Calculations on InGaAl4P6 (space group C222, orthorhombic) (-0.75% uniaxial strain along [010]) with DFT-PBEsol yield an orientationally averaged effective hole mass (harmonic average) of 0.301 m₀, an E_strained − E_unstrained of 0.296 meV/atom and a stress along the uniaxial loading direction (positive for tension) of -0.568 GPa.
With DFT (LDA), we obtain for Sr2HfRuO6 (space group I4/m, tetragonal) a total magnetic moment per atom of 0.19 Bohr magnetons per atom.
Calculations on Ag2PdP2O7 (space group C2/c, monoclinic) (-1% biaxial strain in the (010) plane) with PET-OMat-S (machine-learned potential) yield a volume of 14.5 A^3/atom. In experiments on unstrained Ag2PdP2O7 (C2/c), the volume is 13.71 Å³/atom (293 K, diffraction).
Calculations on Cd3Sn2MgSe6 (space group P4mm, tetragonal) with rVV10 yield a volume of 28.6 A^3/atom.
Calculations on AuPdSn2 (space group P-3m1) with r2SCAN+SOC yield a density of electronic states g(E) within roughly 0.2 eV on either side of the Fermi level of 0.335 states/eV per atom and a Fermi velocity averaged over the Fermi surface of 10.02 10⁵ m/s.
Calculations on Cs2SnPbI6 (space group P4/m, tetragonal) with PET-OMAD-S (machine-learned potential) yield a bulk modulus B0 of 16 GPa.
With RPBE, we obtain for ZnNiPCl (space group I-4m2, tetragonal) a density of electronic states g(E) within roughly 0.2 eV on either side of the Fermi level of 0.574 states/eV per atom.
With SCAN, we obtain for Sr2ZrSnO6 (space group Pmm2, orthorhombic) an effective mass of electrons of 0.33 m₀.
Calculations on YAlN2 (space group P-4m2, tetragonal) with MS2 yield a computed direct gap Eg,dir of 2.563 eV.
Calculations on ordered Mg0.5Hg0.5S (space group R3m, rhombohedral) with PBE0@PBE yield a computed direct gap Eg,dir of 2.378 eV.
Calculations on TiV3O8 (space group Pmmm, orthorhombic) with DFT-PBEsol yield a formation energy from the elements of -2.62 eV/atom.
Calculations on ordered As2Se0.5S0.5 (space group Pc, monoclinic) (at 1 GPa) with DFT (LDA) yield a density of electronic states g(E) within roughly 0.4 eV on either side of the Fermi level of 0.356 states/eV per atom.